DFT results

Within Boltzmann equation in PET-MAD, on a structure that the potential relaxed and DFT didn't, ZnInPSe (space group R3m) (temperature: 300) is found to have a Tr(κ<sub>L</sub>)/3 at room temperature (BTE, ML interatomic potential) of 15.19 W/m-K, a MLIP-BTE lattice thermal conductivity κ<sub>L</sub> in the best-conducting direction at room temperature of 15.87 W/m-K, a κ<sub>L</sub> along the lowest-κ direction at room temperature (MLIP, BTE) of 13.85 W/m-K, a max/min LTC anisotropy at room temperature (MLIP-BTE) of 1.15, a Tr(κ<sub>L</sub>)/3 of the isotope-pure crystal at room temperature from the phonon Boltzmann equation with an ML interatomic potential of 15.81 W/m-K and a mean relative phonon linewidth at room temperature (BTE, machine-learning potential) of 0.76 %.
Within Boltzmann equation in PET-MAD, on a structure that the potential relaxed and DFT didn't, CdS<sub>2</sub> (space group Pa-3, cubic) (temperature: 300) is found to have a Tr(κ<sub>L</sub>)/3 at room temperature (BTE, ML interatomic potential) of 3.00 W/m-K, a MLIP-BTE lattice thermal conductivity κ<sub>L</sub> in the best-conducting direction at room temperature of 3.00 W/m-K, a κ<sub>L</sub> along the lowest-κ direction at room temperature (MLIP, BTE) of 3.00 W/m-K, a max/min LTC anisotropy at room temperature (MLIP-BTE) of 1.00, a Tr(κ<sub>L</sub>)/3 of the isotope-pure crystal at room temperature from the phonon Boltzmann equation with an ML interatomic potential of 3.02 W/m-K and a mean relative phonon linewidth at room temperature (BTE, machine-learning potential) of 3.60 %.
RbGaGe<sub>10</sub>Si<sub>6</sub> (space group F-43m, cubic) (temperature: 300) was studied in Boltzmann equation in PET-MAD, on a structure that the potential relaxed and DFT didn't, where its Tr(κ<sub>L</sub>)/3 at room temperature (BTE, ML interatomic potential) equals 5.14 W/m-K, its MLIP-BTE lattice thermal conductivity κ<sub>L</sub> in the best-conducting direction at room temperature equals 5.14 W/m-K, its κ<sub>L</sub> along the lowest-κ direction at room temperature (MLIP, BTE) equals 5.14 W/m-K, its max/min LTC anisotropy at room temperature (MLIP-BTE) equals 1.00, its Tr(κ<sub>L</sub>)/3 of the isotope-pure crystal at room temperature from the phonon Boltzmann equation with an ML interatomic potential equals 5.40 W/m-K and its mean relative phonon linewidth at room temperature (BTE, machine-learning potential) equals 0.68 %.
Within Boltzmann equation in PET-MAD, on a structure that the potential relaxed and DFT didn't, LaAlB<sub>2</sub>O<sub>6</sub> (space group R-3, rhombohedral) (temperature: 300) is found to have a Tr(κ<sub>L</sub>)/3 at room temperature (BTE, ML interatomic potential) of 2.97 W/m-K, a MLIP-BTE lattice thermal conductivity κ<sub>L</sub> in the best-conducting direction at room temperature of 3.33 W/m-K, a κ<sub>L</sub> along the lowest-κ direction at room temperature (MLIP, BTE) of 2.26 W/m-K, a max/min LTC anisotropy at room temperature (MLIP-BTE) of 1.47, a Tr(κ<sub>L</sub>)/3 of the isotope-pure crystal at room temperature from the phonon Boltzmann equation with an ML interatomic potential of 3.01 W/m-K and a mean relative phonon linewidth at room temperature (BTE, machine-learning potential) of 4.46 %.
Al<sub>2</sub>TeO<sub>6</sub> (space group P4<sub>2</sub>/mnm, tetragonal) (temperature: 300) was studied in Boltzmann equation in PET-MAD, on a structure that the potential relaxed and DFT didn't, where its Tr(κ<sub>L</sub>)/3 at room temperature (BTE, ML interatomic potential) equals 30.89 W/m-K, its MLIP-BTE lattice thermal conductivity κ<sub>L</sub> in the best-conducting direction at room temperature equals 35.35 W/m-K, its κ<sub>L</sub> along the lowest-κ direction at room temperature (MLIP, BTE) equals 28.67 W/m-K, its max/min LTC anisotropy at room temperature (MLIP-BTE) equals 1.23, its Tr(κ<sub>L</sub>)/3 of the isotope-pure crystal at room temperature from the phonon Boltzmann equation with an ML interatomic potential equals 31.94 W/m-K and its mean relative phonon linewidth at room temperature (BTE, machine-learning potential) equals 0.64 %.
Within Boltzmann equation in PET-OMat, on a structure that the potential relaxed and DFT didn't, V15F32 (space group P-1) (temperature: 300) (remark: without scattering by electrons or spins) is found to have a Tr(κ<sub>L</sub>)/3 at room temperature (BTE, ML interatomic potential) of 5.52 W/m-K, a MLIP-BTE lattice thermal conductivity κ<sub>L</sub> in the best-conducting direction at room temperature of 5.83 W/m-K, a κ<sub>L</sub> along the lowest-κ direction at room temperature (MLIP, BTE) of 5.19 W/m-K, a max/min LTC anisotropy at room temperature (MLIP-BTE) of 1.12, a Tr(κ<sub>L</sub>)/3 of the isotope-pure crystal at room temperature from the phonon Boltzmann equation with an ML interatomic potential of 5.52 W/m-K and a MLIP lattice thermal conductivity in the a direction at room temperature from the phonon BTE of 5.78 W/m-K.
LuAgMg<sub>4</sub>S<sub>6</sub> (space group Fddd, orthorhombic) (temperature: 300) was studied in Boltzmann equation in PET-MAD, on a structure that the potential relaxed and DFT didn't, where its Tr(κ<sub>L</sub>)/3 at room temperature (BTE, ML interatomic potential) equals 1.49 W/m-K, its MLIP-BTE lattice thermal conductivity κ<sub>L</sub> in the best-conducting direction at room temperature equals 1.68 W/m-K, its κ<sub>L</sub> along the lowest-κ direction at room temperature (MLIP, BTE) equals 1.20 W/m-K, its max/min LTC anisotropy at room temperature (MLIP-BTE) equals 1.39, its Tr(κ<sub>L</sub>)/3 of the isotope-pure crystal at room temperature from the phonon Boltzmann equation with an ML interatomic potential equals 1.50 W/m-K and its mean relative phonon linewidth at room temperature (BTE, machine-learning potential) equals 4.70 %.
Within Boltzmann equation in PET-MAD, on a structure that the potential relaxed and DFT didn't, TlBiTe<sub>2</sub> (space group R3m, rhombohedral) (temperature: 300) is found to have a Tr(κ<sub>L</sub>)/3 at room temperature (BTE, ML interatomic potential) of 0.65 W/m-K, a MLIP-BTE lattice thermal conductivity κ<sub>L</sub> in the best-conducting direction at room temperature of 0.70 W/m-K, a κ<sub>L</sub> along the lowest-κ direction at room temperature (MLIP, BTE) of 0.55 W/m-K, a max/min LTC anisotropy at room temperature (MLIP-BTE) of 1.28, a Tr(κ<sub>L</sub>)/3 of the isotope-pure crystal at room temperature from the phonon Boltzmann equation with an ML interatomic potential of 0.65 W/m-K and a mean relative phonon linewidth at room temperature (BTE, machine-learning potential) of 4.75 %.
Within Boltzmann equation in PET-OMat, on a structure that the potential relaxed and DFT didn't, Ag<sub>5</sub>Mn<sub>4</sub>Ga<sub>5</sub>CrTe<sub>15</sub> (space group Cm, monoclinic) (temperature: 300) is found to have a Tr(κ<sub>L</sub>)/3 at room temperature (BTE, ML interatomic potential) of 1.46 W/m-K, a Tr(κ<sub>L</sub>)/3 of the isotope-pure crystal at room temperature from the phonon Boltzmann equation with an ML interatomic potential of 1.47 W/m-K, a mean relative phonon linewidth at room temperature (BTE, machine-learning potential) of 2.65 %, a relative contribution of four-phonon processes to the scattering of heat-carrying modes at room temperature, from the Boltzmann transport equation with a machine-learned potential of 23.3 % and a cutoff MFP giving half of the total lattice thermal conductivity at room temperature by the BTE with a machine-learned force field of 46.5 nm.
LaMoN3 (space group Pna21) (temperature: 300) was studied in Boltzmann equation in PET-MAD, on a structure that the potential relaxed and DFT didn't, where its Tr(κ<sub>L</sub>)/3 at room temperature (BTE, ML interatomic potential) equals 4.81 W/m-K, its MLIP-BTE lattice thermal conductivity κ<sub>L</sub> in the best-conducting direction at room temperature equals 5.28 W/m-K, its κ<sub>L</sub> along the lowest-κ direction at room temperature (MLIP, BTE) equals 3.98 W/m-K, its max/min LTC anisotropy at room temperature (MLIP-BTE) equals 1.33, its Tr(κ<sub>L</sub>)/3 of the isotope-pure crystal at room temperature from the phonon Boltzmann equation with an ML interatomic potential equals 4.83 W/m-K and its mean relative phonon linewidth at room temperature (BTE, machine-learning potential) equals 2.02 %.
YOF (space group P2<sub>1</sub>/c, monoclinic) (temperature: 300) was studied in Boltzmann equation in PET-MAD, on a structure that the potential relaxed and DFT didn't, where its Tr(κ<sub>L</sub>)/3 at room temperature (BTE, ML interatomic potential) equals 7.94 W/m-K, its MLIP-BTE lattice thermal conductivity κ<sub>L</sub> in the best-conducting direction at room temperature equals 10.38 W/m-K, its κ<sub>L</sub> along the lowest-κ direction at room temperature (MLIP, BTE) equals 5.82 W/m-K, its max/min LTC anisotropy at room temperature (MLIP-BTE) equals 1.78, its Tr(κ<sub>L</sub>)/3 of the isotope-pure crystal at room temperature from the phonon Boltzmann equation with an ML interatomic potential equals 7.94 W/m-K and its mean relative phonon linewidth at room temperature (BTE, machine-learning potential) equals 1.80 %.
Within Boltzmann equation in PET-MAD, on a structure that the potential relaxed and DFT didn't, In<sub>2</sub>Si<sub>2</sub>O<sub>7</sub> (space group Fd-3m, cubic) (temperature: 300) is found to have a Tr(κ<sub>L</sub>)/3 at room temperature (BTE, ML interatomic potential) of 3.94 W/m-K, a MLIP-BTE lattice thermal conductivity κ<sub>L</sub> in the best-conducting direction at room temperature of 3.94 W/m-K, a κ<sub>L</sub> along the lowest-κ direction at room temperature (MLIP, BTE) of 3.94 W/m-K, a max/min LTC anisotropy at room temperature (MLIP-BTE) of 1.00, a Tr(κ<sub>L</sub>)/3 of the isotope-pure crystal at room temperature from the phonon Boltzmann equation with an ML interatomic potential of 3.95 W/m-K and a mean relative phonon linewidth at room temperature (BTE, machine-learning potential) of 3.24 %.
MgTa2O6 (space group P42/mnm) (temperature: 300) was studied in Boltzmann equation in PET-MAD, on a structure that the potential relaxed and DFT didn't, where its Tr(κ<sub>L</sub>)/3 at room temperature (BTE, ML interatomic potential) equals 3.79 W/m-K, its MLIP-BTE lattice thermal conductivity κ<sub>L</sub> in the best-conducting direction at room temperature equals 3.93 W/m-K, its κ<sub>L</sub> along the lowest-κ direction at room temperature (MLIP, BTE) equals 3.72 W/m-K, its max/min LTC anisotropy at room temperature (MLIP-BTE) equals 1.06, its Tr(κ<sub>L</sub>)/3 of the isotope-pure crystal at room temperature from the phonon Boltzmann equation with an ML interatomic potential equals 3.80 W/m-K and its mean relative phonon linewidth at room temperature (BTE, machine-learning potential) equals 5.25 %.
Ca<sub>2</sub>BiScGe<sub>2</sub>O<sub>9</sub> (space group P2<sub>1</sub>/c, monoclinic) (temperature: 300) was studied in Boltzmann equation in PET-MAD, on a structure that the potential relaxed and DFT didn't, where its Tr(κ<sub>L</sub>)/3 at room temperature (BTE, ML interatomic potential) equals 1.21 W/m-K, its MLIP-BTE lattice thermal conductivity κ<sub>L</sub> in the best-conducting direction at room temperature equals 1.23 W/m-K, its κ<sub>L</sub> along the lowest-κ direction at room temperature (MLIP, BTE) equals 1.18 W/m-K, its max/min LTC anisotropy at room temperature (MLIP-BTE) equals 1.04, its Tr(κ<sub>L</sub>)/3 of the isotope-pure crystal at room temperature from the phonon Boltzmann equation with an ML interatomic potential equals 1.21 W/m-K and its mean relative phonon linewidth at room temperature (BTE, machine-learning potential) equals 4.49 %.
Experiment gives ZnSiAs2 (I-42d) a thermal conductivity of 14 W/(m K) (298 K). Within Boltzmann equation in PET-MAD, on a structure that the potential relaxed and DFT didn't, ZnSiAs2 (space group I-42d) (temperature: 300) is found to have a Tr(κ<sub>L</sub>)/3 at room temperature (BTE, ML interatomic potential) of 24.47 W/m-K, a MLIP-BTE lattice thermal conductivity κ<sub>L</sub> in the best-conducting direction at room temperature of 25.20 W/m-K, a κ<sub>L</sub> along the lowest-κ direction at room temperature (MLIP, BTE) of 23.02 W/m-K, a max/min LTC anisotropy at room temperature (MLIP-BTE) of 1.09, a Tr(κ<sub>L</sub>)/3 of the isotope-pure crystal at room temperature from the phonon Boltzmann equation with an ML interatomic potential of 25.49 W/m-K and a mean relative phonon linewidth at room temperature (BTE, machine-learning potential) of 0.47 %.
Within Boltzmann equation in PET-MAD, on a structure that the potential relaxed and DFT didn't, TlYTe4 (space group I4/mcm) (temperature: 300) is found to have a Tr(κ<sub>L</sub>)/3 at room temperature (BTE, ML interatomic potential) of 0.54 W/m-K, a MLIP-BTE lattice thermal conductivity κ<sub>L</sub> in the best-conducting direction at room temperature of 0.70 W/m-K, a κ<sub>L</sub> along the lowest-κ direction at room temperature (MLIP, BTE) of 0.23 W/m-K, a max/min LTC anisotropy at room temperature (MLIP-BTE) of 2.98, a Tr(κ<sub>L</sub>)/3 of the isotope-pure crystal at room temperature from the phonon Boltzmann equation with an ML interatomic potential of 0.55 W/m-K and a mean relative phonon linewidth at room temperature (BTE, machine-learning potential) of 4.61 %.
W<sub>2</sub>Ir<sub>2</sub>InGa (space group P-4m2, tetragonal) (temperature: 300) was studied in Boltzmann equation in PET-MAD, on a structure that the potential relaxed and DFT didn't, where its Tr(κ<sub>L</sub>)/3 at room temperature (BTE, ML interatomic potential) equals 8.94 W/m-K, its MLIP-BTE lattice thermal conductivity κ<sub>L</sub> in the best-conducting direction at room temperature equals 9.26 W/m-K, its κ<sub>L</sub> along the lowest-κ direction at room temperature (MLIP, BTE) equals 8.28 W/m-K, its max/min LTC anisotropy at room temperature (MLIP-BTE) equals 1.12, its Tr(κ<sub>L</sub>)/3 of the isotope-pure crystal at room temperature from the phonon Boltzmann equation with an ML interatomic potential equals 8.97 W/m-K and its mean relative phonon linewidth at room temperature (BTE, machine-learning potential) equals 0.88 %.
CuAuGa<sub>2</sub>Te<sub>4</sub> (space group I-4, tetragonal) (temperature: 300) was studied in Boltzmann equation in PET-MAD, on a structure that the potential relaxed and DFT didn't, where its Tr(κ<sub>L</sub>)/3 at room temperature (BTE, ML interatomic potential) equals 0.70 W/m-K, its MLIP-BTE lattice thermal conductivity κ<sub>L</sub> in the best-conducting direction at room temperature equals 0.74 W/m-K, its κ<sub>L</sub> along the lowest-κ direction at room temperature (MLIP, BTE) equals 0.61 W/m-K, its max/min LTC anisotropy at room temperature (MLIP-BTE) equals 1.22, its Tr(κ<sub>L</sub>)/3 of the isotope-pure crystal at room temperature from the phonon Boltzmann equation with an ML interatomic potential equals 0.70 W/m-K and its mean relative phonon linewidth at room temperature (BTE, machine-learning potential) equals 7.44 %.
HgZn<sub>2</sub>Be<sub>7</sub>Te<sub>10</sub> (space group P-4m2, tetragonal) (temperature: 300) was studied in Boltzmann equation in PET-MAD, on a structure that the potential relaxed and DFT didn't, where its Tr(κ<sub>L</sub>)/3 at room temperature (BTE, ML interatomic potential) equals 7.30 W/m-K, its MLIP-BTE lattice thermal conductivity κ<sub>L</sub> in the best-conducting direction at room temperature equals 9.45 W/m-K, its κ<sub>L</sub> along the lowest-κ direction at room temperature (MLIP, BTE) equals 3.01 W/m-K, its max/min LTC anisotropy at room temperature (MLIP-BTE) equals 3.14, its Tr(κ<sub>L</sub>)/3 of the isotope-pure crystal at room temperature from the phonon Boltzmann equation with an ML interatomic potential equals 8.31 W/m-K and its mean relative phonon linewidth at room temperature (BTE, machine-learning potential) equals 1.03 %.
LiAl2AsS2 (space group I-4m2) (temperature: 300) was studied in Boltzmann equation in PET-MAD, on a structure that the potential relaxed and DFT didn't, where its Tr(κ<sub>L</sub>)/3 at room temperature (BTE, ML interatomic potential) equals 36.42 W/m-K, its MLIP-BTE lattice thermal conductivity κ<sub>L</sub> in the best-conducting direction at room temperature equals 47.61 W/m-K, its κ<sub>L</sub> along the lowest-κ direction at room temperature (MLIP, BTE) equals 14.06 W/m-K, its max/min LTC anisotropy at room temperature (MLIP-BTE) equals 3.39, its Tr(κ<sub>L</sub>)/3 of the isotope-pure crystal at room temperature from the phonon Boltzmann equation with an ML interatomic potential equals 36.91 W/m-K and its mean relative phonon linewidth at room temperature (BTE, machine-learning potential) equals 0.57 %.
MoO<sub>3</sub> (space group P2<sub>1</sub>/c, monoclinic) (temperature: 300) was studied in Boltzmann equation in PET-MAD, on a structure that the potential relaxed and DFT didn't, where its Tr(κ<sub>L</sub>)/3 at room temperature (BTE, ML interatomic potential) equals 4.82 W/m-K, its MLIP-BTE lattice thermal conductivity κ<sub>L</sub> in the best-conducting direction at room temperature equals 5.59 W/m-K, its κ<sub>L</sub> along the lowest-κ direction at room temperature (MLIP, BTE) equals 4.00 W/m-K, its max/min LTC anisotropy at room temperature (MLIP-BTE) equals 1.40, its Tr(κ<sub>L</sub>)/3 of the isotope-pure crystal at room temperature from the phonon Boltzmann equation with an ML interatomic potential equals 4.85 W/m-K and its mean relative phonon linewidth at room temperature (BTE, machine-learning potential) equals 2.02 %.
Sn<sub>17</sub>Ge<sub>2</sub> (space group P1, triclinic) (temperature: 300) was studied in Boltzmann equation in PET-MAD, on a structure that the potential relaxed and DFT didn't, where its Tr(κ<sub>L</sub>)/3 at room temperature (BTE, ML interatomic potential) equals 0.62 W/m-K, its MLIP-BTE lattice thermal conductivity κ<sub>L</sub> in the best-conducting direction at room temperature equals 0.68 W/m-K, its κ<sub>L</sub> along the lowest-κ direction at room temperature (MLIP, BTE) equals 0.56 W/m-K, its max/min LTC anisotropy at room temperature (MLIP-BTE) equals 1.20, its Tr(κ<sub>L</sub>)/3 of the isotope-pure crystal at room temperature from the phonon Boltzmann equation with an ML interatomic potential equals 0.63 W/m-K and its mean relative phonon linewidth at room temperature (BTE, machine-learning potential) equals 3.37 %.
Within Boltzmann equation in PET-MAD, on a structure that the potential relaxed and DFT didn't, K<sub>2</sub>Ba<sub>4</sub>Sn<sub>7</sub>Sb<sub>2</sub>O<sub>24</sub> (space group C2/m, monoclinic) (temperature: 300) is found to have a Tr(κ<sub>L</sub>)/3 at room temperature (BTE, ML interatomic potential) of 3.32 W/m-K, a Tr(κ<sub>L</sub>)/3 of the isotope-pure crystal at room temperature from the phonon Boltzmann equation with an ML interatomic potential of 3.35 W/m-K, a mean relative phonon linewidth at room temperature (BTE, machine-learning potential) of 1.97 %, a proportion of lattice thermal conductivity due to interband phonon tunnelling at room temperature (Boltzmann transport, machine-learned interatomic potential) of 8.74 %, a relative contribution of four-phonon processes to the scattering of heat-carrying modes at room temperature, from the Boltzmann transport equation with a machine-learned potential of 5.0 % and a cutoff MFP giving half of the total lattice thermal conductivity at room temperature by the BTE with a machine-learned force field of 26.7 nm.
Within Boltzmann equation in PET-OMat, on a structure that the potential relaxed and DFT didn't, NiPd<sub>4</sub>O<sub>5</sub> (space group C2/c, monoclinic) (temperature: 300) is found to have a Tr(κ<sub>L</sub>)/3 at room temperature (BTE, ML interatomic potential) of 39.16 W/m-K, a MLIP-BTE lattice thermal conductivity κ<sub>L</sub> in the best-conducting direction at room temperature of 42.42 W/m-K, a κ<sub>L</sub> along the lowest-κ direction at room temperature (MLIP, BTE) of 37.01 W/m-K, a max/min LTC anisotropy at room temperature (MLIP-BTE) of 1.15, a Tr(κ<sub>L</sub>)/3 of the isotope-pure crystal at room temperature from the phonon Boltzmann equation with an ML interatomic potential of 42.62 W/m-K and a mean relative phonon linewidth at room temperature (BTE, machine-learning potential) of 0.49 %.
Within Boltzmann equation in PET-MAD, on a structure that the potential relaxed and DFT didn't, ordered GaSb<sub>0.8</sub>P<sub>0.2</sub> (space group I-4, tetragonal) (temperature: 300) is found to have a Tr(κ<sub>L</sub>)/3 at room temperature (BTE, ML interatomic potential) of 18.83 W/m-K, a MLIP-BTE lattice thermal conductivity κ<sub>L</sub> in the best-conducting direction at room temperature of 19.11 W/m-K, a κ<sub>L</sub> along the lowest-κ direction at room temperature (MLIP, BTE) of 18.28 W/m-K, a max/min LTC anisotropy at room temperature (MLIP-BTE) of 1.05, a Tr(κ<sub>L</sub>)/3 of the isotope-pure crystal at room temperature from the phonon Boltzmann equation with an ML interatomic potential of 19.12 W/m-K and a mean relative phonon linewidth at room temperature (BTE, machine-learning potential) of 0.47 %.
Within Boltzmann equation in PET-MAD, on a structure that the potential relaxed and DFT didn't, ScAsO<sub>4</sub> (space group I4<sub>1</sub>/amd, tetragonal) (temperature: 300) is found to have a Tr(κ<sub>L</sub>)/3 at room temperature (BTE, ML interatomic potential) of 10.64 W/m-K, a MLIP-BTE lattice thermal conductivity κ<sub>L</sub> in the best-conducting direction at room temperature of 13.28 W/m-K, a κ<sub>L</sub> along the lowest-κ direction at room temperature (MLIP, BTE) of 9.33 W/m-K, a max/min LTC anisotropy at room temperature (MLIP-BTE) of 1.42, a Tr(κ<sub>L</sub>)/3 of the isotope-pure crystal at room temperature from the phonon Boltzmann equation with an ML interatomic potential of 10.66 W/m-K and a mean relative phonon linewidth at room temperature (BTE, machine-learning potential) of 1.58 %.
In the lab, YNiSb (F-43m) shows a thermal conductivity of 2.3 W/(m K) (300 K, lattice part). Within Boltzmann equation in PET-MAD, on a structure that the potential relaxed and DFT didn't, YNiSb (space group R3m, rhombohedral) (temperature: 300) is found to have a Tr(κ<sub>L</sub>)/3 at room temperature (BTE, ML interatomic potential) of 3.55 W/m-K, a MLIP-BTE lattice thermal conductivity κ<sub>L</sub> in the best-conducting direction at room temperature of 3.61 W/m-K, a κ<sub>L</sub> along the lowest-κ direction at room temperature (MLIP, BTE) of 3.42 W/m-K, a max/min LTC anisotropy at room temperature (MLIP-BTE) of 1.05, a Tr(κ<sub>L</sub>)/3 of the isotope-pure crystal at room temperature from the phonon Boltzmann equation with an ML interatomic potential of 3.60 W/m-K and a mean relative phonon linewidth at room temperature (BTE, machine-learning potential) of 1.00 %.
SrGe<sub>8</sub>O<sub>2</sub> (space group P-3m1, trigonal) (temperature: 300) was studied in Boltzmann equation in PET-MAD, on a structure that the potential relaxed and DFT didn't, where its Tr(κ<sub>L</sub>)/3 at room temperature (BTE, ML interatomic potential) equals 16.20 W/m-K, its MLIP-BTE lattice thermal conductivity κ<sub>L</sub> in the best-conducting direction at room temperature equals 17.12 W/m-K, its κ<sub>L</sub> along the lowest-κ direction at room temperature (MLIP, BTE) equals 14.36 W/m-K, its max/min LTC anisotropy at room temperature (MLIP-BTE) equals 1.19, its Tr(κ<sub>L</sub>)/3 of the isotope-pure crystal at room temperature from the phonon Boltzmann equation with an ML interatomic potential equals 17.05 W/m-K and its mean relative phonon linewidth at room temperature (BTE, machine-learning potential) equals 0.96 %.
Na<sub>3</sub>TeF (space group Pm-3m, cubic) (temperature: 300) was studied in Boltzmann equation in PET-MAD, on a structure that the potential relaxed and DFT didn't, where its Tr(κ<sub>L</sub>)/3 at room temperature (BTE, ML interatomic potential) equals 2.69 W/m-K, its MLIP-BTE lattice thermal conductivity κ<sub>L</sub> in the best-conducting direction at room temperature equals 2.69 W/m-K, its κ<sub>L</sub> along the lowest-κ direction at room temperature (MLIP, BTE) equals 2.69 W/m-K, its max/min LTC anisotropy at room temperature (MLIP-BTE) equals 1.00, its Tr(κ<sub>L</sub>)/3 of the isotope-pure crystal at room temperature from the phonon Boltzmann equation with an ML interatomic potential equals 2.70 W/m-K and its mean relative phonon linewidth at room temperature (BTE, machine-learning potential) equals 3.40 %.
La<sub>3</sub>Sc<sub>2</sub>Al<sub>3</sub>O<sub>12</sub> (space group Ia-3d, cubic) (temperature: 300) was studied in Boltzmann equation in PET-MAD, on a structure that the potential relaxed and DFT didn't, where its Tr(κ<sub>L</sub>)/3 at room temperature (BTE, ML interatomic potential) equals 7.70 W/m-K, its MLIP-BTE lattice thermal conductivity κ<sub>L</sub> in the best-conducting direction at room temperature equals 7.70 W/m-K, its κ<sub>L</sub> along the lowest-κ direction at room temperature (MLIP, BTE) equals 7.70 W/m-K, its max/min LTC anisotropy at room temperature (MLIP-BTE) equals 1.00, its Tr(κ<sub>L</sub>)/3 of the isotope-pure crystal at room temperature from the phonon Boltzmann equation with an ML interatomic potential equals 7.70 W/m-K and its mean relative phonon linewidth at room temperature (BTE, machine-learning potential) equals 1.24 %.
Be<sub>2</sub>GeN<sub>2</sub> (space group Cmc2<sub>1</sub>, orthorhombic) (temperature: 300) was studied in Boltzmann equation in PET-MAD, on a structure that the potential relaxed and DFT didn't, where its Tr(κ<sub>L</sub>)/3 at room temperature (BTE, ML interatomic potential) equals 51.54 W/m-K, its MLIP-BTE lattice thermal conductivity κ<sub>L</sub> in the best-conducting direction at room temperature equals 81.46 W/m-K, its κ<sub>L</sub> along the lowest-κ direction at room temperature (MLIP, BTE) equals 28.12 W/m-K, its max/min LTC anisotropy at room temperature (MLIP-BTE) equals 2.90, its Tr(κ<sub>L</sub>)/3 of the isotope-pure crystal at room temperature from the phonon Boltzmann equation with an ML interatomic potential equals 57.24 W/m-K and its mean relative phonon linewidth at room temperature (BTE, machine-learning potential) equals 0.40 %.
Ba<sub>4</sub>ZrSbN<sub>3</sub> (space group P2<sub>1</sub>/c, monoclinic) (temperature: 300) was studied in Boltzmann equation in PET-MAD, on a structure that the potential relaxed and DFT didn't, where its Tr(κ<sub>L</sub>)/3 at room temperature (BTE, ML interatomic potential) equals 0.74 W/m-K, its MLIP-BTE lattice thermal conductivity κ<sub>L</sub> in the best-conducting direction at room temperature equals 0.92 W/m-K, its κ<sub>L</sub> along the lowest-κ direction at room temperature (MLIP, BTE) equals 0.60 W/m-K, its max/min LTC anisotropy at room temperature (MLIP-BTE) equals 1.53, its Tr(κ<sub>L</sub>)/3 of the isotope-pure crystal at room temperature from the phonon Boltzmann equation with an ML interatomic potential equals 0.74 W/m-K and its mean relative phonon linewidth at room temperature (BTE, machine-learning potential) equals 4.68 %.